Relaxed structures from a DFT study of Sn on As's site in GaAs (F-43m)

They can include metastable forms and reference structures, such as a clean host or a free molecule. Learned potentials proposed many of the starting structures, and made any amorphous part.

A periodic cell (As26Ga27Sn, charge -1), relaxed in r2SCAN:
54
Lattice="-8.502 0 8.502 0 8.502 8.502 -8.502 8.502 0" pbc="T T T"
Ga -5.663 2.844 2.834
Ga -8.507 5.68 2.84
Ga -11.331 8.498 2.837
Ga -0.04 2.862 2.878
Ga -5.645 8.473 2.852
As -4.245 4.265 4.252
As -7.073 7.079 4.264
As -9.939 9.924 4.274
Ga -8.498 2.83 5.685
Ga -2.832 2.835 5.665
Ga -5.683 5.673 5.664
Ga -14.165 8.499 5.67
Ga -8.503 8.497 5.663
As -7.066 4.264 7.075
As -9.91 7.075 7.091
As -4.242 7.085 7.074
As -12.725 9.924 7.059
As -7.085 9.923 7.082
As -9.918 12.765 7.081
Ga -11.316 2.832 8.503
Ga -5.617 2.862 8.457
Ga -14.162 5.682 8.495
Ga -8.494 5.652 8.507
Ga -11.338 8.497 8.498
Ga -5.66 8.501 8.494
Ga -0.02 8.47 8.48
Ga -8.503 11.345 8.499
Ga -11.332 14.176 8.513
As -9.926 4.266 9.935
As -12.735 7.078 9.929
As -7.082 7.089 9.919
Sn -15.585 9.947 9.915
As -9.92 9.923 9.917
As -4.246 9.922 9.92
As -12.737 12.771 9.905
As -7.083 12.767 9.918
As -9.933 15.578 9.909
Ga -11.335 5.675 11.319
Ga -8.507 8.501 11.34
Ga -11.351 11.336 11.335
Ga -14.172 14.157 11.33
As -12.755 15.578 12.75
As -9.923 7.086 12.76
As -12.746 9.904 12.757
As -7.08 9.922 12.753
As -9.914 12.742 12.754
As -15.597 12.769 12.765
Ga -11.334 8.528 14.168
Ga -14.167 11.335 14.153
Ga -16.987 14.175 14.17
Ga -11.334 14.161 14.171
As -9.92 9.902 15.583
As -12.75 12.743 15.59
As -15.593 15.58 15.57

A periodic cell (As26Ga27Sn, charge +1), relaxed in r2SCAN with forces of up to 0.12 eV/Å left:
54
Lattice="-8.502 0 8.502 0 8.502 8.502 -8.502 8.502 0" pbc="T T T"
Ga -8.499 5.669 2.832
Ga -2.843 5.672 2.84
Ga -5.62 8.467 2.888
As -4.253 4.224 4.244
As -9.889 9.898 4.227
As -7.073 7.053 4.266
Ga -2.834 2.847 5.666
Ga -11.333 5.668 5.668
Ga -5.658 5.672 5.656
Ga -0.009 5.673 5.676
Ga -8.476 8.502 5.669
Ga -5.65 11.322 5.673
As -7.113 4.277 7.051
As -9.93 7.105 7.073
As -4.243 7.067 7.077
As -12.775 9.9 7.11
As -7.072 9.913 7.09
As -9.913 12.723 7.088
Ga -0.044 8.467 8.446
Ga -5.62 3.009 8.451
Ga -14.167 5.67 8.502
Ga -8.51 5.703 8.49
Ga -2.822 5.672 8.488
Ga -11.336 8.504 8.526
Ga -5.659 8.492 8.495
Ga -8.491 11.326 8.51
Ga -2.833 11.32 8.487
As -9.944 4.275 9.888
As -12.738 7.057 9.929
As -7.081 7.082 9.919
Sn -15.586 9.89 9.916
As -9.912 9.913 9.928
As -4.252 9.912 9.909
As -7.082 12.75 9.917
As -9.932 15.555 9.908
As -12.719 12.779 9.951
Ga -5.652 5.708 11.348
Ga -8.506 8.492 11.34
Ga -2.829 8.505 11.311
Ga -11.33 11.321 11.35
Ga -5.675 11.327 11.324
Ga -8.546 3.009 11.39
As -7.091 9.912 12.746
As -9.923 7.066 12.756
As -12.732 9.898 12.772
As -15.551 12.781 12.787
As -9.918 12.751 12.754
As -12.734 15.609 12.768
Ga -11.334 8.51 14.167
Ga -5.69 8.505 14.17
Ga -8.513 11.321 14.163
As -9.933 9.897 15.566
As -12.746 12.751 15.587
As -15.594 15.553 15.57

A periodic cell (As26Ga27Sn, charge +1, atomic moments summing to 1.3 μB), relaxed in r2SCAN with forces of up to 0.16 eV/Å left:
54
Lattice="-8.502 0 8.502 0 8.502 8.502 -8.502 8.502 0" pbc="T T T"
Ga -5.669 5.674 0.013
Ga -8.483 5.674 2.831
Ga -2.842 5.673 2.835
Ga -0.102 2.934 2.92
Ga -5.582 8.483 2.922
As -4.256 4.246 4.244
As -7.072 7.078 4.262
As -9.936 9.893 4.276
Ga -2.831 2.865 5.667
Ga -11.332 5.669 5.668
Ga -5.667 5.67 5.661
Ga -0.002 5.673 5.672
Ga -8.485 8.497 5.68
Ga -2.834 8.48 5.665
Ga -5.657 11.329 5.686
As -7.104 4.261 7.062
As -9.917 7.083 7.084
As -4.253 7.072 7.089
As -12.726 9.893 7.062
As -7.077 9.915 7.091
As -9.904 12.748 7.096
Ga -5.58 2.933 8.394
Ga -0.096 8.482 8.396
Ga -8.499 5.678 8.502
Ga -2.824 5.675 8.495
Ga -11.322 8.499 8.515
Ga -5.666 8.497 8.502
Ga -8.491 11.33 8.509
Ga -2.851 11.332 8.496
As -9.939 4.263 9.897
As -12.741 7.08 9.925
As -7.082 7.083 9.918
Sn -15.578 9.903 9.926
As -9.909 9.916 9.922
As -4.254 9.915 9.915
As -12.733 12.756 9.94
As -7.08 12.752 9.919
As -9.917 15.583 9.926
Ga -5.67 5.678 11.332
Ga -8.499 8.497 11.333
Ga -2.846 8.503 11.327
Ga -11.315 11.328 11.344
Ga -5.671 11.33 11.329
As -9.911 7.072 12.748
As -7.086 9.915 12.745
As -9.912 12.766 12.748
As -12.714 9.923 12.789
As -15.564 12.755 12.771
As -12.749 15.58 12.752
Ga -8.505 11.331 14.149
Ga -5.674 8.501 14.151
As -9.957 9.93 15.545
As -12.754 12.766 15.59
As -15.579 15.581 15.581

A periodic cell (As26Ga27Sn, atomic moments summing to 0.7 μB), relaxed in r2SCAN with forces of up to 0.16 eV/Å left:
54
Lattice="-8.502 0 8.502 0 8.502 8.502 -8.502 8.502 0" pbc="T T T"
Ga -8.499 5.671 2.838
Ga -5.621 8.462 2.88
As -4.243 4.242 4.248
As -7.067 7.059 4.269
As -9.911 9.904 4.257
Ga -8.499 2.821 5.678
Ga -2.828 2.84 5.668
Ga -11.326 5.66 5.67
Ga -5.662 5.667 5.665
Ga -8.483 8.493 5.671
As -7.082 4.266 7.067
As -9.913 7.084 7.086
As -4.237 7.077 7.079
As -12.742 9.905 7.084
As -7.077 9.918 7.087
As -9.911 12.747 7.083
Ga -11.317 2.822 8.499
Ga -5.612 2.933 8.458
Ga -14.158 5.671 8.501
Ga -8.494 5.674 8.502
Ga -11.329 8.496 8.516
Ga -5.656 8.498 8.495
Ga -0.021 8.466 8.469
Ga -8.494 11.337 8.505
Ga -11.324 14.174 8.503
As -9.924 4.265 9.916
As -12.729 7.063 9.932
As -7.077 7.087 9.918
Sn -15.571 9.911 9.928
As -9.911 9.918 9.923
As -4.242 9.915 9.915
As -12.726 12.775 9.932
As -7.078 12.757 9.92
As -9.927 15.566 9.911
Ga -11.329 5.67 11.332
Ga -5.659 5.684 11.341
Ga -8.5 8.498 11.339
Ga -2.826 8.499 11.326
Ga -11.335 11.327 11.344
Ga -5.664 11.335 11.329
Ga -8.533 2.933 11.392
As -7.081 9.918 12.749
As -9.917 7.078 12.759
As -12.73 9.901 12.768
As -9.908 12.741 12.757
As -15.564 12.775 12.78
As -12.739 15.592 12.762
Ga -11.326 8.519 14.172
Ga -5.674 8.5 14.169
Ga -14.153 11.326 14.168
Ga -16.993 14.177 14.174
As -9.917 9.896 15.582
As -12.739 12.744 15.592
As -15.584 15.565 15.574

A periodic cell (As26Ga27Sn, charge +3), relaxed in r2SCAN:
54
Lattice="-8.502 0 8.502 0 8.502 8.502 -8.502 8.502 0" pbc="T T T"
Ga -5.675 5.672 0.027
Ga -8.469 5.671 2.827
Ga -2.847 5.683 2.853
Ga -0.178 2.989 2.977
Ga -5.527 8.484 2.983
As -4.258 4.24 4.24
As -7.079 7.081 4.263
As -9.941 9.856 4.282
Ga -2.83 2.892 5.667
Ga -11.334 5.672 5.668
Ga -5.647 5.677 5.659
Ga -0.019 5.679 5.673
Ga -8.477 8.496 5.707
Ga -2.832 8.46 5.665
Ga -5.656 11.324 5.719
As -7.127 4.251 7.055
As -9.918 7.071 7.082
As -4.26 7.074 7.1
As -12.72 9.856 7.058
As -7.077 9.912 7.104
As -9.895 12.739 7.104
Ga -5.525 2.985 8.32
Ga -0.164 8.485 8.327
Ga -8.494 5.69 8.505
Ga -2.818 5.683 8.473
Ga -11.296 8.499 8.523
Ga -5.674 8.5 8.513
Ga -8.482 11.329 8.518
Ga -2.889 11.332 8.496
As -9.946 4.253 9.871
As -12.743 7.087 9.915
As -7.081 7.075 9.918
Sn -15.569 9.853 9.932
As -9.895 9.912 9.921
As -4.266 9.913 9.918
As -7.078 12.748 9.922
As -9.91 15.59 9.945
As -12.733 12.729 9.96
Ga -5.676 5.679 11.324
Ga -8.489 8.499 11.325
Ga -2.876 8.502 11.324
Ga -11.281 11.322 11.345
Ga -5.674 11.331 11.327
As -9.9 7.073 12.739
As -7.084 9.912 12.734
As -9.913 12.783 12.743
As -12.69 9.946 12.812
As -15.544 12.729 12.768
As -12.753 15.562 12.751
Ga -5.679 8.499 14.126
Ga -8.504 11.334 14.11
As -9.982 9.963 15.519
As -12.76 12.782 15.59
As -15.566 15.587 15.591

A periodic cell (As26Ga27Sn, charge +2, atomic moments summing to 0.6 μB), relaxed in r2SCAN with forces of up to 0.12 eV/Å left:
54
Lattice="-8.502 0 8.502 0 8.502 8.502 -8.502 8.502 0" pbc="T T T"
Ga -5.672 5.669 0.01
Ga -8.484 5.668 2.823
Ga -2.848 5.675 2.841
Ga -0.113 2.997 2.929
Ga -5.576 8.48 2.929
As -4.255 4.228 4.239
As -9.915 9.874 4.249
As -7.078 7.065 4.259
Ga -2.831 2.864 5.662
Ga -11.333 5.671 5.663
Ga -5.656 5.671 5.652
Ga -0.014 5.671 5.672
Ga -8.476 8.5 5.683
Ga -2.835 8.478 5.66
Ga -5.652 11.322 5.692
As -7.124 4.264 7.05
As -9.926 7.091 7.072
As -4.254 7.064 7.085
As -12.749 9.875 7.08
As -7.072 9.909 7.093
As -9.903 12.724 7.093
Ga -5.572 2.995 8.377
Ga -0.108 8.477 8.378
Ga -8.505 5.701 8.493
Ga -2.821 5.67 8.477
Ga -11.318 8.502 8.522
Ga -5.665 8.494 8.501
Ga -8.484 11.322 8.513
Ga -2.86 11.326 8.485
As -9.945 4.264 9.874
As -12.742 7.07 9.917
As -7.082 7.079 9.914
Sn -15.585 9.87 9.916
As -9.904 9.909 9.922
As -4.255 9.911 9.907
As -7.078 12.743 9.918
As -9.923 15.567 9.919
As -12.729 12.752 9.951
Ga -5.666 5.694 11.332
Ga -8.497 8.495 11.33
Ga -2.85 8.5 11.311
Ga -11.307 11.32 11.344
Ga -5.672 11.323 11.322
As -9.911 7.065 12.742
As -7.088 9.911 12.737
As -9.916 12.766 12.743
As -12.711 9.919 12.788
As -15.548 12.754 12.774
As -12.744 15.586 12.755
Ga -5.687 8.499 14.144
Ga -8.512 11.326 14.133
As -9.962 9.926 15.534
As -12.753 12.767 15.584
As -15.581 15.564 15.575

A periodic cell (As63Ga64Sn, atomic moments summing to 0.7 μB), relaxed in r2SCAN:
128
Lattice="-11.336 0 11.336 0 11.336 11.336 -11.336 11.336 0" pbc="T T T"
Ga -8.502 8.507 0.003
Ga -8.502 5.666 2.834
Ga -11.335 8.508 2.834
Ga -5.656 8.487 2.836
Ga -8.447 11.285 2.894
As -4.249 4.248 4.25
As -7.082 7.078 4.254
As -9.905 9.885 4.281
As -12.751 12.748 4.253
Ga -2.834 2.838 5.67
Ga -11.338 5.668 5.671
Ga -5.668 5.665 5.668
Ga -14.17 8.502 5.669
Ga -8.501 8.486 5.682
Ga -11.322 11.332 5.667
Ga -8.495 14.162 5.669
As -7.086 4.248 7.087
As -9.92 7.083 7.086
As -4.251 7.08 7.086
As -12.752 9.921 7.085
As -7.081 9.914 7.084
As -15.586 12.747 7.087
As -9.914 12.751 7.09
As -12.75 15.585 7.085
Ga -5.667 2.838 8.502
Ga -14.169 5.666 8.503
Ga -8.505 5.686 8.488
Ga -17.003 8.503 8.502
Ga -11.335 8.503 8.499
Ga -5.668 8.505 8.504
Ga -14.169 11.333 8.505
Ga -8.497 11.332 8.503
Ga -11.333 14.168 8.503
Ga -14.17 17.001 8.503
Ga -11.335 19.823 8.491
As -9.924 4.282 9.891
As -12.757 7.094 9.916
As -7.082 7.081 9.918
As -15.59 9.921 9.922
As -9.919 9.917 9.919
As -4.247 9.915 9.917
As -18.422 12.748 9.921
As -12.753 12.752 9.92
As -7.082 12.754 9.918
As -15.588 15.584 9.922
As -9.918 15.587 9.918
As -12.755 18.414 9.917
Ga -8.455 2.943 11.289
Ga -17.001 5.668 11.335
Ga -11.339 5.683 11.333
Ga -5.653 5.686 11.34
Ga -14.174 8.503 11.337
Ga -8.499 8.504 11.334
Ga -11.336 11.335 11.337
Ga -5.667 11.332 11.332
Ga -0.052 11.285 11.28
Ga -14.17 14.167 11.339
Ga -8.501 14.17 11.335
Ga -2.829 14.162 11.332
Ga -11.335 17.003 11.338
Ga -14.181 19.823 11.336
Ga -17.007 11.334 11.352
As -12.778 4.281 12.749
As -4.253 12.751 12.749
As -12.779 21.223 12.741
As -15.586 7.083 12.753
As -9.919 7.092 12.753
As -18.394 9.887 12.768
As -12.753 9.917 12.754
As -7.083 9.918 12.754
Sn -21.254 12.732 12.755
As -15.583 12.751 12.759
As -9.919 12.753 12.753
As -18.393 15.619 12.762
As -12.755 15.587 12.755
As -7.082 15.586 12.752
As -15.587 18.42 12.757
As -9.919 18.419 12.755
Ga -11.379 2.944 14.223
Ga -14.184 5.685 14.168
Ga -8.498 5.687 14.176
Ga -11.338 8.504 14.174
Ga -14.169 11.332 14.175
Ga -8.502 11.335 14.17
Ga -2.83 11.335 14.157
Ga -17.007 14.162 14.177
Ga -11.337 14.17 14.171
Ga -5.668 14.167 14.168
Ga -14.172 17.004 14.174
Ga -16.999 19.841 14.171
As -12.755 7.081 15.59
As -15.589 9.915 15.591
As -9.918 9.918 15.589
As -18.392 12.739 15.617
As -12.755 12.754 15.59
As -7.084 12.752 15.588
As -21.245 15.62 15.619
As -15.587 15.585 15.588
As -9.92 15.587 15.59
As -18.414 18.431 15.595
As -12.753 18.42 15.589
As -15.583 21.259 15.588
Ga -11.332 5.688 17.021
Ga -14.169 8.505 17.004
Ga -16.989 11.342 17.02
Ga -11.341 11.332 17.004
Ga -5.669 11.334 17.003
Ga -14.173 14.171 17.009
Ga -8.504 14.168 17.003
Ga -17.002 17.004 17.007
Ga -19.838 19.841 17.01
As -12.756 9.914 18.424
As -15.586 12.751 18.422
As -9.923 12.752 18.417
As -18.419 15.587 18.423
As -12.751 15.585 18.423
As -21.251 18.42 18.423
As -15.585 18.42 18.423
As -18.421 21.258 18.425
Ga -14.183 11.343 19.825
Ga -8.516 11.334 19.84
Ga -16.999 14.171 19.836
Ga -11.341 14.161 19.842
Ga -19.834 17.005 19.838
As -12.78 12.738 21.229
As -21.266 21.221 21.228
As -15.585 15.585 21.257
As -18.419 18.421 21.256

A periodic cell (As63Ga64Sn, charge -1), relaxed in r2SCAN:
128
Lattice="-11.336 0 11.336 0 11.336 11.336 -11.336 11.336 0" pbc="T T T"
Ga -5.663 2.838 2.837
Ga -8.5 5.676 2.836
Ga -11.336 8.512 2.834
Ga -14.156 11.336 2.833
Ga -0.042 2.874 2.876
Ga -8.461 11.294 2.876
As -4.247 4.255 4.255
As -7.081 7.091 4.254
As -9.906 9.893 4.274
As -12.776 12.767 4.274
Ga -8.498 2.837 5.673
Ga -5.67 5.668 5.666
Ga -14.17 8.502 5.668
Ga -8.511 8.491 5.681
Ga -11.335 11.336 5.655
Ga -14.182 14.16 5.68
As -7.08 4.254 7.089
As -9.928 7.086 7.083
As -4.251 7.085 7.084
As -12.749 9.921 7.082
As -7.081 9.916 7.082
As -15.586 12.746 7.085
As -9.923 12.755 7.082
As -12.757 15.591 7.08
Ga -11.332 2.831 8.515
Ga -14.168 5.665 8.504
Ga -8.51 5.684 8.487
Ga -17.004 8.502 8.502
Ga -11.341 8.501 8.504
Ga -5.669 8.504 8.503
Ga -19.839 11.337 8.516
Ga -14.17 11.33 8.502
Ga -8.502 11.336 8.494
Ga -16.992 14.159 8.49
Ga -11.339 14.174 8.497
Ga -5.669 14.174 8.503
Ga -14.168 17.004 8.504
As -9.901 4.276 9.892
As -12.748 7.079 9.923
As -7.082 7.083 9.916
As -15.588 9.92 9.922
As -9.916 9.92 9.918
As -4.249 9.915 9.915
As -7.085 12.749 9.919
As -18.398 12.767 9.897
As -12.754 12.754 9.918
As -15.591 15.591 9.914
As -9.921 15.588 9.919
As -12.756 18.427 9.915
Ga -14.157 2.831 11.339
Ga -8.46 2.875 11.294
Ga -11.332 5.651 11.339
Ga -19.838 8.512 11.336
Ga -14.168 8.501 11.332
Ga -8.501 8.497 11.335
Ga -17.016 11.337 11.337
Ga -11.337 11.335 11.334
Ga -5.66 11.336 11.335
Ga -0.042 11.294 11.295
Ga -14.175 14.174 11.332
Ga -8.501 14.171 11.334
Ga -16.99 17.019 11.345
Ga -11.339 17.012 11.333
Ga -14.182 19.827 11.346
As -15.588 7.086 12.745
As -15.589 12.755 12.748
As -18.394 15.611 12.737
As -12.775 21.23 12.74
As -12.779 4.274 12.769
As -9.918 7.08 12.753
As -18.399 9.895 12.765
As -12.753 9.92 12.756
As -7.084 9.92 12.75
Sn -21.253 12.75 12.753
As -9.919 12.753 12.753
As -4.248 12.754 12.757
As -12.752 15.588 12.751
As -7.086 15.588 12.755
As -15.585 18.422 12.761
As -9.919 18.423 12.752
Ga -14.183 5.683 14.161
Ga -16.992 8.492 14.159
Ga -11.337 8.496 14.171
Ga -14.178 11.336 14.17
Ga -8.501 11.335 14.171
Ga -17.016 14.167 14.167
Ga -11.338 14.171 14.172
Ga -19.84 16.987 14.167
Ga -14.17 17.002 14.175
Ga -17.005 19.837 14.174
As -12.756 7.083 15.59
As -15.59 9.915 15.59
As -9.921 9.919 15.587
As -18.395 12.739 15.612
As -12.753 12.749 15.586
As -7.084 12.754 15.587
As -21.271 15.61 15.613
As -15.589 15.583 15.585
As -9.916 15.588 15.585
As -18.425 18.416 15.583
As -12.751 18.422 15.586
As -15.584 21.257 15.583
Ga -14.169 8.504 17.003
Ga -16.99 11.345 17.017
Ga -11.336 11.335 17.012
Ga -19.84 14.167 16.991
Ga -14.168 14.173 17.003
Ga -22.663 17.018 17.017
Ga -17.005 17.001 17.003
Ga -11.341 17.002 17.004
Ga -19.834 19.837 17.003
Ga -17.004 22.667 17.004
As -12.756 9.916 18.424
As -15.587 12.762 18.42
As -9.915 12.754 18.424
As -18.423 15.583 18.418
As -12.749 15.582 18.425
As -21.247 18.421 18.422
As -15.587 18.419 18.421
As -18.424 21.257 18.424
Ga -14.184 11.345 19.824
Ga -19.833 17.002 19.838
Ga -22.661 19.828 19.826
As -12.779 12.738 21.228
As -21.267 21.231 21.233
As -15.583 15.582 21.258
As -18.422 18.422 21.256
Ga -17.004 17.002 22.667

A periodic cell (As63Ga64Sn, charge +1, atomic moments summing to 1.3 μB), relaxed in r2SCAN:
128
Lattice="-11.336 0 11.336 0 11.336 11.336 -11.336 11.336 0" pbc="T T T"
Ga -8.506 8.513 0.007
Ga -8.504 5.67 2.832
Ga -2.853 5.684 2.842
Ga -11.329 8.511 2.828
Ga -5.651 8.488 2.843
Ga -0.084 2.924 2.912
Ga -8.421 11.273 2.919
As -4.252 4.248 4.251
As -7.083 7.082 4.253
As -9.916 9.899 4.283
As -12.772 12.753 4.27
Ga -2.848 2.841 5.685
Ga -5.666 5.665 5.67
Ga -0.007 5.683 5.688
Ga -14.169 8.508 5.666
Ga -8.491 8.488 5.687
Ga -2.829 8.496 5.669
Ga -11.333 11.34 5.677
Ga -5.649 11.328 5.687
Ga -8.5 14.172 5.68
As -7.085 4.248 7.085
As -9.928 7.088 7.085
As -4.249 7.082 7.088
As -12.753 9.92 7.088
As -7.082 9.918 7.095
As -15.586 12.746 7.084
As -9.917 12.755 7.089
As -12.752 15.585 7.089
Ga -5.649 2.841 8.487
Ga -14.171 5.673 8.5
Ga -8.493 5.686 8.483
Ga -17.004 8.509 8.502
Ga -11.337 8.506 8.507
Ga -5.666 8.496 8.508
Ga -0.006 8.486 8.487
Ga -14.167 11.338 8.505
Ga -8.503 11.337 8.509
Ga -2.851 11.329 8.485
Ga -11.333 14.17 8.508
Ga -5.674 14.176 8.507
Ga -14.167 17.003 8.505
Ga -8.503 17.01 8.511
As -9.921 4.276 9.89
As -12.752 7.084 9.92
As -7.087 7.083 9.924
As -15.585 9.922 9.919
As -9.917 9.918 9.923
As -4.254 9.92 9.922
As -18.403 12.758 9.9
As -12.752 12.754 9.921
As -7.086 12.754 9.922
As -15.584 15.585 9.92
As -9.919 15.59 9.922
As -12.751 18.421 9.921
Ga -8.428 2.922 11.257
Ga -11.333 5.671 11.337
Ga -5.646 5.685 11.329
Ga -14.165 8.506 11.334
Ga -8.503 8.502 11.34
Ga -2.85 8.486 11.329
Ga -16.998 11.341 11.338
Ga -11.334 11.338 11.338
Ga -5.672 11.337 11.339
Ga -0.086 11.273 11.253
Ga -14.164 14.17 11.339
Ga -8.503 14.171 11.339
Ga -2.847 14.173 11.334
Ga -11.332 17.006 11.34
Ga -5.678 17.01 11.336
As -12.78 4.276 12.748
As -15.586 7.088 12.745
As -9.918 7.08 12.753
As -18.392 9.903 12.758
As -12.749 9.919 12.754
As -7.087 9.918 12.754
Sn -21.252 12.755 12.751
As -15.584 12.755 12.754
As -9.918 12.753 12.754
As -4.252 12.755 12.753
As -18.393 15.612 12.753
As -12.749 15.589 12.752
As -7.086 15.589 12.755
As -15.587 18.424 12.764
As -9.917 18.43 12.753
As -12.781 21.237 12.751
Ga -8.503 5.668 14.166
Ga -11.332 8.503 14.168
Ga -5.672 8.504 14.172
Ga -14.164 11.337 14.168
Ga -8.502 11.337 14.169
Ga -2.84 11.339 14.168
Ga -16.993 14.173 14.169
Ga -11.333 14.172 14.168
Ga -5.672 14.169 14.169
Ga -14.16 17.009 14.169
As -12.748 7.083 15.584
As -15.578 9.919 15.589
As -9.918 9.918 15.585
As -18.391 12.759 15.616
As -12.75 12.754 15.586
As -7.085 12.753 15.587
As -21.251 15.611 15.612
As -15.582 15.598 15.585
As -9.916 15.588 15.585
As -18.423 18.419 15.584
As -12.75 18.434 15.583
As -15.59 21.256 15.586
Ga -8.499 8.504 16.999
Ga -11.332 11.337 16.999
Ga -5.67 11.336 17.001
Ga -14.165 14.177 16.996
Ga -8.502 14.169 16.999
Ga -17.003 17.008 17.003
Ga -11.335 17.01 16.992
As -12.75 9.921 18.418
As -15.586 12.766 18.421
As -9.918 12.755 18.419
As -18.421 15.598 18.425
As -12.753 15.598 18.414
As -21.245 18.424 18.42
As -15.588 18.428 18.42
As -18.422 21.257 18.418
Ga -8.502 11.34 19.831
Ga -11.337 14.174 19.824
As -12.779 12.761 21.227
As -21.258 21.241 21.229
As -15.593 15.598 21.254
As -18.424 18.435 21.257

A periodic cell (As63Ga64Sn, atomic moments summing to 0.7 μB), relaxed in r2SCAN:
128
Lattice="-11.336 0 11.336 0 11.336 11.336 -11.336 11.336 0" pbc="T T T"
Ga -2.829 2.837 0.007
Ga -8.503 8.497 0.004
Ga -2.825 0.011 2.837
Ga -5.664 2.834 2.837
Ga -2.848 5.68 2.834
Ga -11.332 8.503 2.831
Ga -5.653 8.486 2.831
Ga -0.045 2.892 2.882
Ga -8.426 11.273 2.88
As -7.087 7.084 4.25
As -4.254 4.255 4.258
As -9.914 9.902 4.27
As -12.78 12.77 4.281
Ga -8.501 2.833 5.67
Ga -5.671 5.667 5.668
Ga -14.168 8.503 5.668
Ga -8.498 8.49 5.679
Ga -16.999 11.336 5.671
Ga -11.336 11.346 5.662
Ga -5.655 11.335 5.682
Ga -14.182 14.167 5.682
Ga -8.507 14.172 5.666
Ga -11.334 17.017 5.683
As -7.085 4.249 7.09
As -9.925 7.084 7.086
As -4.252 7.084 7.087
As -12.752 9.922 7.083
As -7.084 9.918 7.088
As -15.587 12.754 7.087
As -9.916 12.751 7.089
As -12.758 15.591 7.09
Ga -14.168 5.666 8.503
Ga -8.499 5.677 8.492
Ga -17.003 8.502 8.503
Ga -11.338 8.505 8.501
Ga -5.666 8.501 8.503
Ga -14.172 11.336 8.5
Ga -8.499 11.334 8.506
Ga -2.846 11.335 8.49
Ga -16.989 14.163 8.489
Ga -11.337 14.171 8.5
Ga -14.169 17.003 8.506
As -9.922 4.27 9.907
As -12.755 7.089 9.918
As -7.085 7.085 9.921
As -15.586 9.92 9.918
As -9.92 9.919 9.92
As -4.251 9.918 9.92
As -18.394 12.75 9.894
As -12.756 12.754 9.918
As -7.083 12.756 9.919
As -15.59 15.586 9.921
As -9.918 15.587 9.918
As -12.75 18.42 9.922
Ga -8.427 2.883 11.264
Ga -17.002 5.669 11.335
Ga -11.342 5.672 11.344
Ga -5.656 5.678 11.336
Ga -14.174 8.503 11.336
Ga -8.5 8.504 11.336
Ga -2.843 8.49 11.334
Ga -17.001 11.336 11.34
Ga -11.338 11.337 11.336
Ga -5.669 11.335 11.335
Ga -0.042 11.274 11.262
Ga -14.171 14.168 11.338
Ga -8.502 14.171 11.337
Ga -11.335 16.999 11.338
As -12.77 21.24 12.75
As -12.78 4.282 12.766
As -15.587 7.084 12.753
As -9.921 7.093 12.755
As -18.393 9.89 12.756
As -12.753 9.918 12.753
As -7.083 9.919 12.756
Sn -21.263 12.758 12.765
As -15.584 12.751 12.76
As -9.919 12.753 12.754
As -4.252 12.752 12.752
As -18.407 15.607 12.758
As -12.755 15.585 12.756
As -7.081 15.585 12.753
As -15.585 18.421 12.761
As -9.919 18.415 12.756
Ga -8.509 5.673 14.177
Ga -11.34 8.502 14.177
Ga -14.167 11.332 14.176
Ga -8.5 11.338 14.172
Ga -17.004 14.165 14.172
Ga -11.336 14.169 14.171
Ga -14.168 17.003 14.174
Ga -8.501 16.997 14.171
Ga -17.001 19.841 14.175
As -12.759 7.087 15.594
As -15.59 9.918 15.589
As -9.917 9.92 15.59
As -18.4 12.749 15.613
As -12.754 12.756 15.59
As -7.082 12.753 15.591
As -21.265 15.619 15.617
As -15.586 15.586 15.587
As -9.921 15.585 15.59
As -18.418 18.424 15.592
As -12.751 18.422 15.586
As -15.582 21.259 15.587
Ga -14.169 8.505 17.005
Ga -11.34 11.333 17.003
Ga -14.17 14.172 17.006
Ga -17.001 17.004 17.006
Ga -11.338 17.003 17.003
Ga -19.836 19.839 17.009
As -12.753 9.917 18.426
As -15.586 12.758 18.422
As -9.923 12.753 18.419
As -18.421 15.588 18.421
As -12.751 15.586 18.421
As -21.253 18.42 18.423
As -15.584 18.421 18.423
As -18.419 21.257 18.421
Ga -8.504 11.337 19.836
Ga -17.002 14.173 19.838
Ga -11.337 14.165 19.84
Ga -19.835 17.005 19.839
Ga -22.666 19.822 19.825
As -12.777 12.749 21.236
As -21.254 21.226 21.229
As -15.586 15.587 21.257
As -18.42 18.42 21.256

A periodic cell (As26Ga27Sn, charge +2, net moment 1 μB), relaxed in HSE06:
54
Lattice="-8.502 0 8.502 0 8.502 8.502 -8.502 8.502 0" pbc="T T T"
Ga -5.674 5.665 0.013
Ga -8.48 5.665 2.823
Ga -2.842 5.671 2.844
Ga -0.151 3.052 2.966
Ga -5.545 8.453 2.962
As -4.256 4.231 4.238
As -9.905 9.86 4.239
As -7.075 7.063 4.263
Ga -2.832 2.871 5.663
Ga -5.652 5.668 5.656
Ga -0.018 5.671 5.67
Ga -8.466 8.49 5.691
Ga -2.833 8.477 5.662
Ga -5.65 11.314 5.698
As -7.135 4.267 7.044
As -9.925 7.09 7.074
As -4.251 7.068 7.083
As -12.759 9.86 7.09
As -7.075 9.912 7.095
As -9.906 12.73 7.091
Ga -5.537 3.051 8.338
Ga -0.137 8.457 8.346
Ga -8.5 5.705 8.496
Ga -2.822 5.672 8.475
Ga -11.309 8.492 8.532
Ga -5.665 8.491 8.498
Ga -8.487 11.323 8.51
Ga -2.87 11.32 8.483
As -9.949 4.264 9.861
As -12.739 7.067 9.92
As -7.083 7.086 9.914
Sn -15.575 9.817 9.924
As -9.903 9.913 9.922
As -4.262 9.913 9.908
As -7.082 12.748 9.915
As -9.921 15.571 9.921
As -12.728 12.754 9.962
Ga -5.668 5.701 11.329
Ga -8.501 8.491 11.331
Ga -2.859 8.496 11.302
Ga -11.3 11.313 11.347
Ga -5.676 11.325 11.32
As -9.915 7.068 12.745
As -7.089 9.912 12.732
As -9.914 12.77 12.74
As -12.706 9.925 12.794
As -15.537 12.757 12.776
As -12.745 15.588 12.753
Ga -5.694 8.495 14.134
Ga -8.513 11.32 14.125
Ga -11.334 14.169 14.165
As -9.967 9.937 15.531
As -12.758 12.771 15.586
As -15.58 15.567 15.573
